| Crystal | Symmetry | Case | Functional | Remark | Computed E_g [eV] | experiment |
|---|---|---|---|---|---|---|
| ZrMoN2 | P-6m2 | +0.75% biaxial strain in the (0001) plane | PBE | - | 0.00 | - |
| SnSSe | Cc | - | LDA | - | 1.34 | SnSSe (alloy, P-3m1): band gap 1.59 eV (nanostructure, diffuse reflectance) |
| M-type lutetium orthotantalate | - | - | HSE06+D3(BJ) | - | 5.70 | - |
| ordered Sn0.5Ge0.5Se | Pmc2_1 | +1% [100] uniaxial strain | HSE06@PBE | - | 1.02 | - |
| h-boron nitride | - | (0001)-plane biaxial strain: +1%, cell clamped out of plane | HSE06@PBE | - | 4.68 | unstrained BN (hexagonal, P63/mmc): band gap 6.0 eV |
| ordered Mg0.5Zn0.5Sc2O4 | F-43m | +2.4% [001] uniaxial strain | PBEsol | - | 3.50 | - |
| Y4InN5 | R-3m | - | PBEsol | - | 0.64 | - |
| NiPt3Si4 | Pm | - | r2SCAN+rVV10 | - | 0.00 | - |
| Ge2SbInTe5 | P3m1 | - | r2SCAN+rVV10+SOC | - | 0.00 | - |
| rock-salt sodium fluoride | - | - | RPBE | - | 6.03 | band gap 11.6 eV (NaCl structure) |
| MgSn4SeTe4 | I4mm | - | PBE | doubtful: the gap is so narrow that the bands may be crossed or inverted | 0.06 | - |
| BaSb2 | P21/m | -2.4% uniaxial strain along [001] | PBEsol | - | 0.00 | - |
| Hf3N4 (trihafnium tetranitride) | I-43d | - | HSE06@PBE | - | 2.99 | Hf3N4 (cubic Th3P4 type, I-43d): band gap 1.8 eV (nearly direct; spectroscopy combined with theory, soft X-ray spectroscopy) |
| NbMo3Si3Ge | Pm | - | PBE | - | 0.00 | - |
| NbMoS2Se2 | P-6m2 | biaxial ε_∥ = -1.5%, (0001) plane | LDA | - | 0.00 | - |
| Au5Sn | R32 | biaxial ε_∥ = +1.6%, (10-10) plane | rSCAN | - | 0.00 | unstrained Au5Sn (R32): band gap 0 eV (a metal, no gap) |